First-principles data

Calculations on trigonal Sn₄TeS₇ [P3m1] (-1.5% biaxial strain in the (0001) plane) with r2SCAN+rVV10 yield a hole effective mass (harmonic mean over directions) of 0.492 m_e.

With DFT (r2SCAN), we obtain for orthorhombic MnCo₂B₄ [Immm] an electronic density of states near the Fermi level (within about 0.2 eV) of 0.391 states/eV per atom, a spin polarization near the Fermi level of 12.55 %, an isotropic shear modulus μ (Hill approximation) of 166.1 GPa, a Young's modulus E in the Hill approximation of 413.6 GPa, a maximum local spin moment of 2.160 μ_B and a Poisson's ratio (Voigt–Reuss–Hill average) of 0.245.

With DFT (LDA), we obtain for rhombohedral La₃Ir₇Pd₂ [R3̄m] (remark: doubtful: it includes the strain energy of another functional's geometry) a formation energy per atom of -0.5 eV per atom.

With DFT (r2SCAN), we obtain for monoclinic Cu₂CdSiSSe₃ [Cm] a hole effective mass (harmonic mean over directions) of 0.387 m_e, an isotropic shear modulus μ (Hill approximation) of 26.89 GPa, a Young's modulus E in the Hill approximation of 71.57 GPa, a Poisson's ratio (Voigt–Reuss–Hill average) of 0.331 and a longitudinal wave speed c_L in a polycrystal of 4.532 km/s.

With DFT (PBE), we obtain for tetragonal Er₅Ni₂Sb [I4/mcm] a formation energy per atom of -0.6 eV per atom.

With DFT (r2SCAN), we obtain for MgHg4S5 [P3m1] an average volume per atom of 25 A^3/atom.

With DFT (r2SCAN), we obtain for stannite-type CuMn₂InSe₄ [I4̄2m] (-1% uniaxial strain along [110]) an electron effective mass of 0.23 m_e.

Calculations on zinc-blende gallium mononitride [F4̄3m] (-0.8% uniaxial strain along [110]) with GFN1-xTB (tight binding) yield an average volume per atom of 13 A^3/atom. Experiment gives unstrained GaN (P63mc) a volume of 11.52 Å³/atom (diffraction).

Calculations on Zr3Zn4Si2 [P-62m] with OFR2 yield an electronic density of states near the Fermi level (within about 0.2 eV) of 0.688 states/eV per atom.

With PET-OMat-S (machine-learned potential), we obtain for K2CaMn2Te4 [Cm] a compression modulus of 19 GPa.

With DFT (PBEsol), we obtain for monoclinic Cd₅S₂Se₂Te [C2/m] a cell length a of 13.21 angstrom, a lattice constant b of 3.954 angstrom, a lattice parameter c of 9.820 angstrom, a crystal density of 6.806 g/cm3, a mean nearest-neighbor separation of 2.708 angstrom and a conventional unit-cell parameter β of 119.8 °.

With HSE12s, we obtain for tetragonal V₇Cr [I4/mmm] an average volume per atom of 13 A^3/atom.

With DFT (PBEsol), we obtain for tetragonal CsKOsO₄ [I4̄] (on the lattice of CsRbOsO4) a compression modulus of 13 GPa.

With PET-OMat-S (machine-learned potential), we obtain for Zr3Pt2NiSi3 [P3m1] (remark: without LO-TO splitting) an ω_max(Γ) of 300 cm^-1.

Calculations on cubic MgHfPd₂ [Fm3̄m] with DFT (r2SCAN) yield an average volume per atom of 17 A^3/atom.

Calculations on orthorhombic In₃AlN₂Sb₂ [Amm2] with DFT (PBEsol) yield an electronic density of states near the Fermi level (within about 0.4 eV) of 0.294 states/eV per atom.

Calculations on monoclinic Cu₂HgPbS₃Se [Cc] with hybrid DFT (HSE06) (remark: doubtful: it includes the strain energy of another functional's geometry) yield a ΔE relative to the Cm configuration of 15.26 meV atom⁻¹.

With SCAN, we obtain for orthorhombic TaMoSi [Pnma] (remark: doubtful: it includes the strain energy of another functional's geometry) a formation energy per atom of -0.4 eV per atom.

With DFT (PBEsol), we obtain for Sr4As2ClBr [P-1] (P2/m order) (remark: doubtful: it relaxed to a cell whose proportions differ from the given one's by over 8%) an average volume per atom of 31 A^3/atom.

With DFT (PBEsol), we obtain for orthorhombic Ba₂AuN [Cmcm] an average volume per atom of 26 A^3/atom.

With MACE-MPA-0 (machine-learned potential), we obtain for monoclinic Cu₂MgSnSTe₃ [Cm] a compression modulus of 44 GPa.

With DFT (r2SCAN), we obtain for hexagonal Co₆BGa₂ [P6̄2m] (no spin) an electronic density of states near the Fermi level (within about 0.2 eV) of 1.697 states/eV per atom and an energy difference ΔE relative to the calculation started from ferromagnetic (FM) order of 260.6 meV per Co atom.

With DD-RSH-CAM, we obtain for orthorhombic C₄H₁₀N₂O₄ [P2₁2₁2₁] (-1.5% biaxial strain in the (001) plane, other dimensions held) a calculated band gap of 9.6 eV. As measured, unstrained C4H10N2O4 (P212121) has an optical gap of 5.1 eV (single crystal, UV-vis absorbance and diffuse reflectance edge).

Calculations on orthorhombic GeSi₃O₈ [Cmmm] with DFT (r2SCAN) yield a calculated band gap of 4.7 eV.